In experiments on unstrained SiC (6H, P63mc), the band gap is 3.0 eV (UV-Vis-NIR transmission). GW (G₀W₀@r²SCAN) predicts that SiC in P3m1, No. 156 (-1% (11$\bar{2}$0) biaxial strain) has a calculated band gap of 2.69 eV.
r²SCAN+D3(BJ) gives HfTi$_{2}$Te$_{6}$ in P$\bar{3}$1m, No. 162 (-2.4% (0001) biaxial strain) a mean in-plane stress, positive in tension of -2.275 GPa.
DFT (PBEsol) gives Tl$_{4}$CdHgSi$_{2}$Se$_{8}$ in P$\bar{4}$2m, No. 111 a mean electron effective mass of 0.40 electron masses.
optB86b-vdW gives Hf$_{2}$TaMn$_{3}$ in R$\bar{3}$m, No. 166 a formation energy of -0.22 eV per atom.
hybrid DFT (HSE06) gives Ba$_{4}$Bi$_{2}$Se in I4/mmm, No. 139 a calculated band gap of 0.72 eV.
hybrid DFT (HSE06) predicts that AgZn$_{2}$GaO$_{4}$ in I$\bar{4}$2m, No. 121 (16 GPa) has a calculated band gap of 1.63 eV.
hybrid DFT (HSE06) predicts that In$_{2}$Al$_{3}$AsP$_{4}$ in R3m, No. 160 (-0.8% (0001) biaxial strain) has a mean electron effective mass of 0.34 electron masses.
DFT (LDA) predicts that cubic RbCdF$_{3}$ (remark: doubtful) has a hole mass (harmonic mean over directions) of 1.050 m_e.
In experiments on unstrained CuInS2 (I-42d), the volume is 21.04 Å³/atom (diffraction). PET-MAD-S 1.6 (machine-learned potential) gives chalcopyrite CuInS$_{2}$ in I$\bar{4}$2d, No. 122 (uniaxial strain ε = +1% along [100]) a volume of 21.3 Å³ per atom.
DFT (r2SCAN) gives Mg$_{3}$AsCl$_{3}$ in Pm, No. 6 a shear modulus (Hill average) of 8.09 GPa, a Young's modulus (Hill average) of 21.29 GPa, a Poisson's ratio (Hill average) of 0.317, a longitudinal speed of sound in a polycrystal of 3.776 km/s and a transverse speed of sound in a polycrystal of 1.956 km/s.
DFT (r2SCAN) gives W$_{3}$CrB$_{4}$ in Imm2, No. 44 (uniaxial strain ε = -1.5% along [100]) a longest distance from W to its first shell of neighbours of 2.544 Å and a mean transverse strain of 0.407 %.
hybrid DFT (HSE06) predicts that ErPtO$_{2}$ in R$\bar{3}$m, No. 166 (at the lattice parameters of ErNiO$_{2}$) has a net magnetic moment of 0.74 μB per atom.
r²SCAN+D3(BJ) predicts that ZnSiO$_{3}$ in Ibam, No. 72 (under uniaxial strain of +2% in the [001] direction, other dimensions fixed) has a calculated band gap of 3.94 eV.
r²SCAN+D3(BJ) predicts that AsAt3 in R-3 has an elastic constant C13 of 6.41 GPa, an elastic constant C33 of 21.93 GPa, an elastic constant C44 of 6.97 GPa and a Poisson's ratio (Hill average) of 0.230.
In the lab, MnNiSi (Pnma) at ambient pressure shows a net moment of 0.873 μB/atom. HISS predicts that MnNiSi in P63/mmc (at 3 GPa) has a net magnetic moment of 1.35 μB per atom.
hybrid DFT (HSE06) gives Ti$_{4}$NbW$_{3}$Cu$_{4}$ in P$\bar{1}$, No. 2 (2.5 GPa) a volume of 14.7 Å³ per atom.
HSEsol gives SrSc$_{2}$FeO$_{6}$ in R$\bar{3}$, No. 148 a largest spin moment on one atom of 2.040 μB.
When FePt (chemically ordered) is measured, the ordered moment is 2.8 μB (for Fe, neutron diffraction). DFT (r2SCAN) gives FePt in Pm-3m (remark: not the ground state) a density of states within about 0.2 eV of the Fermi level of 1.108 states/eV per atom, a mean Fermi velocity of 3.708 10⁵ m/s, a spin polarisation near the Fermi level of -72.59 %, a largest spin moment on one atom of 3.290 μB and an energy relative to the P4/mmm structure of 158.7 meV/atom.
hybrid DFT (HSE06) gives Cs2RbTl3I6 in C2/m (-3.6% biaxial strain in the (001) plane) a lattice constant a of 8.742 Å, a lattice constant b of 15.13 Å, a lattice constant c of 9.384 Å, a density of 4.857 g/cm³, a mean distance to the nearest neighbour of 3.598 Å and a shortest distance from Cs to its first shell of neighbours of 3.799 Å.
r²SCAN+D3(BJ) gives C$_{4}$H$_{6}$O$_{2}$ in Fdd2, No. 43 (remark: doubtful) a volume of 9.0 Å³ per atom.
PBEsol+DMFT gives ZrCo$_{5}$ in F$\bar{4}$3m, No. 216 (uniaxial strain ε = -3.6% along [111]) a largest lasting moment of a d shell in the paramagnet of 1.351 μB, a largest instantaneous moment of a d shell of 1.761 μB and a mass enhancement of the quasiparticles of 2.683.
PET-MAD-S 1.6+D3(BJ) (machine-learned potential) gives NaMg$_{2}$InSe$_{4}$ in Ama2, No. 40 a bulk modulus of 41 GPa.
TASK predicts that HfCuF$_{6}$ in R$\bar{3}$m, No. 166 (at the lattice parameters of HfAgF$_{6}$) has a net magnetic moment of 0.12 μB per atom.
rev-vdW-DF2 gives SnMgSeTe in P6$_{3}$mc, No. 186 a hole mass (harmonic mean over directions) of 0.470 m_e.